Formula  Space group  Method  Remark  Theoretical E_gap [eV]  experiment
Mn3MoO6  R3  DFT-HSE06  -  2.25  -
K8Os3Nb5O24  Pm-3m  DFT-HSE06  -  0.48  -
CsFeMoO5  P21  DFT-r2SCAN  -  2.28  -
K2Hg2O2(O2)  Cmmm  DFT-HSE06  -  1.44  -
Sr2WO4S  P2/c  DFT-r2SCAN  -  1.67  -
rock-salt CsF  -  DFT-HSE06  -  7.26  band gap = 10.0 eV
Ag3AuTe2  I4132  DFT-HSE06  -  0.52  band gap = 0.58 eV (cubic petzite, powder, 300 K, UV-Vis-NIR diffuse reflectance)
AgAu2NpSe6  C2/m  r²SCAN+rVV10  -  0.00  -
BaGa2GeTe5  Pc  DFT-r2SCAN  -  0.00  -
Ti2TcO6  P-31m  DFT-HSE06  -  2.60  -
Sm4Lu2O9  C2/m  r²SCANh  4f levels left out  4.98  -
Co4AsO7  F-43m  r²SCAN+U  -  0.00  -